Compound & Space group & Case & Method & Remark & Result & expt. \\
\hline
FeTeMoO6 & P21212 & - & rVV10 & not the ground state & volume per atom 13.5 Å³ per atom & - \\
C2H6Cl5TaTe & Cmc21 & at 2 GPa & rVV10 & doubtful & CBM effective mass 3.24 m_0 & - \\
TiNbW2Ru4Co8 & I4mm & - & r2SCAN meta-GGA & - & volume per atom 12.4 Å³ per atom & - \\
Hf2FeCu & P4/mmm & - & MACE-MPA-0 (machine-learned potential) & without LO-TO splitting & ω_max(Γ) 138 cm^-1 & - \\
Ac2SeTeF2 & P-3m1 & - & HSE06 hybrid DFT & - & volume per atom 24.7 Å³ per atom & - \\
AgCuBi2O2S2 & P-4m2 & - & revTPSS & - & threshold energy for strong absorption (10 per micrometer) 1.732 eV; power reflection coefficient at 589 nm 37.16 %; RI at 589 nm 3.829; k at 589 nm 1.025; RI at 193 nm 2.102; k at 193 nm 2.293 & - \\
Rb2I3BrF2 & Amm2 & Amm2 order with 0% unlike pairs & DFT (PBEsol) & - & CBM effective mass 0.34 m_0 & - \\
SrBi3Fe3TiO12 & R3 & - & BEEF-vdW & - & total magnetic moment per atom 0.74 μB per atom & - \\
Ca2MnSbO6 & C2/m & - & HSE06 hybrid DFT & not the ground state & volume per atom 11.8 Å³ per atom & - \\
C4Cl3CoO4Sn & R3 & - & HSE06+D3 & - & calculated smallest valence-to-conduction band gap at the same k-point 4.484 eV & - \\
KAg3CdC6N6 & P312 & - & HSE06 hybrid DFT & - & calculated band-gap energy 3.97 eV & - \\
Pt4Cd3Al & I4/mmm & - & HSE06 hybrid DFT & without LO-TO splitting & ω_max(Γ) 247 cm^-1 & - \\
SrY2S3 & P-3m1 & P3m1 order with 33% unlike pairs & WC & doubtful: it includes the strain energy of another functional's geometry & ΔE relative to the P-3m1 ordered structure (33% unlike pairs) 3.019 meV per atom & - \\
Hf3SSe5 & P31m & - & MACE-MPA-0+D3(BJ) (machine-learned potential) & - & elastic tensor component C44 14.39 GPa; polycrystalline Poisson's ratio ν (Hill average) 0.193 & - \\
InSeO3H & P-1 & on the lattice of InSeO3F & r2SCAN meta-GGA & doubtful & reciprocal of the direction-averaged inverse hole effective mass 1.552 m_0 & - \\
In2Al6Sb5As3 & P3m1 & - & TASK & - & threshold energy for strong absorption (10 per micrometer) 3.030 eV; power reflection coefficient at 589 nm 27.39 %; RI at 589 nm 3.193; k at 589 nm 0.081; RI at 193 nm 1.396; k at 193 nm 2.630 & - \\
CsNaBr2 & P4/nmm & +1.5% biaxial strain in the (001) plane, other dimensions held & HSE06 hybrid DFT & - & calculated smallest valence-to-conduction band gap at the same k-point 5.178 eV; strain energy per atom 1.530 meV per atom; avg. in-plane stress (+ = tension) 0.460 GPa & - \\
MgCd3S2Se2 & R3m & +2% biaxial strain in the (0001) plane & r2SCAN meta-GGA & - & calculated smallest valence-to-conduction band gap at the same k-point 0.845 eV & - \\
iron monoaluminide & Pm-3m & +4.5% shear strain between [001] and [110] & DFT (PBEsol) & - & total magnetic moment per atom 0.34 μB per atom & - \\
K2NiF4-type calcium orthogermanate & I4/mmm & - & PET-OMAD-S+D3(BJ) (machine-learned potential) & - & volume per atom 11.4 Å³ per atom & Ca2GeO4 (Pnma): volume = 14.46 Å³/atom (295 K, diffraction) \\
Sn3Ge7Si2 & Cm & - & PET-OMat-S (machine-learned potential) & - & Debye temperature (elastic) 293.1 K & - \\
AuVS2 & R-3m & - & DFT (PBEsol) & - & calculated band-gap energy 0.00 eV & - \\
Cu2PbSnSeTe3 & Ama2 & on the lattice of Cu2CdSnSeTe3 & HSE06 hybrid DFT & - & calculated smallest valence-to-conduction band gap at the same k-point 1.210 eV & - \\
SbSeBr & P3m1 & P3m1 order with 12% unlike pairs & PET-OMat-S (machine-learned potential) & doubtful: it includes the strain energy of another functional's geometry & E_form -0.34 eV per atom & - \\